GaB4As3PSb in P1 by DFT-PBEsol -> atomic volume 15 Å^3/atom
Cu3Au3Ga2 in Fmmm by HSE03 (remark: doubtful: it relaxed to a cell whose proportions differ from the given one's by over 8%) -> atomic volume 15 Å^3/atom
SrPd2In in P6_3/mmc, hexagonal by r2SCAN+SOC -> atomic volume 24 Å^3/atom
CaCuO2 in P4/mmm, tetragonal, -1.5% axial strain in the [110] direction by PET-MAD-S 1.6 (machine-learned potential) -> atomic volume 12 Å^3/atom
D1a WNi4, +2.4% axial strain in the [110] direction by PET-OMAD-S (machine-learned potential) -> atomic volume 11 Å^3/atom [expt.: unstrained WNi4 (I4/m): volume = 11.67 Å³/atom (diffraction)]
BaMg4La in F-43m, cubic by PET-OMat-S (machine-learned potential) -> atomic volume 31 Å^3/atom
chloromagnesite (MgCl2) by r2SCAN+D3(BJ) -> atomic volume 22 Å^3/atom [expt.: volume = 21.88 Å³/atom (diffraction)]
C3Si2 in I4_1/amd, tetragonal by HISS -> atomic volume 9 Å^3/atom
GdPdZn2Al in Imm2, orthorhombic by DFT-PBEsol -> atomic volume 18 Å^3/atom
Hf2Cr3Mn in R-3m, rhombohedral by DFT-PBEsol -> atomic volume 14 Å^3/atom
ZrS2 in Pbca, orthorhombic by DFT-PBEsol -> atomic volume 19 Å^3/atom
hexagonal CrSi2, biaxially strained by -1% in the (0001) plane by DFT-PBEsol -> atomic volume 11 Å^3/atom [expt.: unstrained CrSi2 (P6422): volume = 12.02 Å³/atom (diffraction)]